With WC, we obtain for wurtzite ZnO (space group P63mc) (+1.2% biaxial strain in the (0001) plane) a volume of 12 Å³/atom. In experiments on unstrained ZnO (P63mc), the volume is 11.90 Å³/atom (293 K, diffraction).
Calculations on rock-salt YS (space group Fm-3m) (+1% uniaxial strain along [110]) with PBE yield a density of states within about 0.2 eV of the Fermi energy of 0.463 states/eV per atom, an average band velocity magnitude at E_F of 8.552 10⁵ m/s, a directionally averaged bare plasma frequency of 6.709 eV, a (ρλ)_avg over directions of 10.09 10⁻¹⁶ Ω m², a strain-induced change in total energy of 0.365 meV per atom and a uniaxial normal stress (compression negative) of 0.655 GPa.
With LDA, we obtain for SrAg5 (space group P6/mmm) a density of states within about 0.2 eV of the Fermi energy of 0.399 states/eV per atom.
With PBEsol, we obtain for IrPtAl2 (space group P4/mmm) a density of states within about 0.2 eV of the Fermi energy of 0.231 states/eV per atom, an average band velocity magnitude at E_F of 8.888 10⁵ m/s, a Hill-averaged shear modulus G_H of 92.04 GPa, an E_VRH of 242.6 GPa, an elastic stiffness constant C11 of 393.0 GPa and an elastic stiffness constant C12 of 108.9 GPa.
With PET-OMAD-S (machine-learned potential), we obtain for AlWCO (space group P3m1) a lowest ω_opt(Γ) (< 0 if imaginary) of 81.91 cm-1.
Calculations on half-Heusler HfPtGe with PBEsol (remark: without LO-TO splitting) yield a highest-frequency Γ mode without LO–TO splitting of 182 cm-1.
Calculations on cubic BAs (space group F-43m) (+1.5% uniaxial strain along [111]) with HSE06@PBE yield a calculated smallest direct gap of 3.834 eV. As measured, unstrained BAs (zinc blende, F-43m) has a smallest direct gap of 4.12 eV (300 K, spectroscopic ellipsometry).
With r2SCAN, we obtain for Ta2Si (space group I4/mcm) (at 12 GPa) a volume of 15 Å³/atom.
Calculations on CaAuSb (space group P63/mmc) with LDA yield a volume of 24 Å³/atom. Measurements on it find a volume of 23.85 Å³/atom (diffraction).
With PBE, we obtain for Ca2ZnN2 (space group I4/mmm) (at 8 GPa) a volume of 15 Å³/atom. As measured, Ca2ZnN2 (I4/mmm) at ambient pressure has a volume of 16.26 Å³/atom (diffraction).
With PBEsol, we obtain for SrRh2 (space group Fd-3m) a density of states within about 0.2 eV of the Fermi energy of 1.141 states/eV per atom, a directionally averaged bare plasma frequency of 4.173 eV and a (ρλ)_avg over directions of 9.584 10⁻¹⁶ Ω m².
With PBE, we obtain for D022 TiAl3 (at 6 GPa) (remark: without LO-TO splitting) a highest-frequency Γ mode without LO–TO splitting of 370 cm-1.
Calculations on TaWN (space group P3m1) with PET-MAD-S 1.6 (machine-learned potential) (remark: without LO-TO splitting) yield a highest-frequency Γ mode without LO–TO splitting of 552 cm-1.
Calculations on LiMgPdSn (space group F-43m) with optB88-vdW yield a volume of 17 Å³/atom. As measured, it has a volume of 16.54 Å³/atom (diffraction).
With MEAM (force field), we obtain for wurtzite AlN (space group P63mc) (-1.2% biaxial strain in the (0001) plane) a volume of 10 Å³/atom. Measurements on unstrained AlN (P63mc) find a volume of 10.43 Å³/atom (diffraction).
Calculations on rock-salt SrSe (space group Fm-3m) with LDA (remark: without LO-TO splitting) yield a highest-frequency Γ mode without LO–TO splitting of 144 cm-1. Measurements on it find a zone-centre TO phonon of 141 cm⁻¹.
Calculations on W2BSi (space group P-6m2) with r2SCAN yield an intrinsic resistivity at 300 K of 48 micro-ohm cm.
Calculations on PdAuInSb (space group P3m1) with PET-OMAD-S (machine-learned potential) yield a lowest ω_opt(Γ) (< 0 if imaginary) of 73.96 cm-1.
With Stillinger-Weber (force field), we obtain for ordered ZnS0.5Se0.5 (space group P3m1) (-0.5% biaxial strain in the (0001) plane) a strain-induced change in total energy of 0.449 meV per atom and a mean in-plane normal stress in the tension-positive convention of -0.665 GPa.
Calculations on Lu3PbC (space group Pm-3m) with PBEsol yield a calculated band gap of 0.0 eV.
With PBEsol, we obtain for B2NP (space group I-42d) a formation enthalpy of -0.5 eV/atom.
With MEAM (force field), we obtain for fcc Ir (space group Fm-3m) (at 2.5 GPa) a volume of 14 Å³/atom. Measurements on Ir (Fm-3m) at ambient pressure find a volume of 14.15 Å³/atom (diffraction).
Calculations on Ga3P2Sb (space group I-4m2) with PET-OMAD-S (machine-learned potential) yield a volume of 23 Å³/atom.
Calculations on Cu3Au-type Pt3Sn (+2% biaxial strain in the (001) plane, other dimensions held) with r2SCAN yield a density of states within about 0.2 eV of the Fermi energy of 0.278 states/eV per atom, an average band velocity magnitude at E_F of 3.200 10⁵ m/s, a directionally averaged bare plasma frequency of 2.216 eV, a bare in-plane plasma frequency ω_p,ab of 2.113 eV, a ħω_p,c of 2.411 eV and a (ρλ)_avg over directions of 35.92 10⁻¹⁶ Ω m².
With PBEsol, we obtain for SiS2 (space group P3221) a Hill-averaged shear modulus G_H of 17.23 GPa, an E_VRH of 44.37 GPa, an elastic stiffness constant C11 of 47.75 GPa, an elastic stiffness constant C12 of 28.99 GPa and an elastic stiffness constant C13 of 14.39 GPa.
With PET-OMAD-S (machine-learned potential), we obtain for rosiaite-type CaSb2O6 a directionally averaged lattice thermal conductivity κ_L at 300 K of 10.37 W/mK, a phonon thermal conductivity perpendicular to the c-axis at 300 K of 13.26 W/mK, a c-axis lattice thermal conductivity at 300 K of 4.574 W/mK and a Tr(κ_L)/3 at 300 K with zero isotopic mass variance of 10.47 W/mK.
Calculations on LiBaF3 (space group Pm-3m) (at 6 GPa) with PET-OMat-S (machine-learned potential) yield a volume of 12 Å³/atom.
With PBEsol, we obtain for RbN3 (space group P4/mmm) a volume of 19 Å³/atom.
Calculations on TiHfCN (space group P3m1) with PET-MAD-S 1.6 (machine-learned potential) yield a volume of 11 Å³/atom.
With PBEsol, we obtain for Al2BAs3 (space group I-4m2) (-1% biaxial strain in the (110) plane) a strain-induced change in total energy of 1.854 meV per atom and a mean in-plane normal stress in the tension-positive convention of -1.470 GPa.
Calculations on GaAl2P2As (space group I-4m2) with SCAN (remark: doubtful) yield an electron effective mass m* of 0.34 m_e.
Calculations on cubic GaAs (-4.5% biaxial strain in the (001) plane) with PBE+D4 yield a volume of 22 Å³/atom. When unstrained GaAs (F-43m) is measured, the volume is 22.59 Å³/atom (diffraction).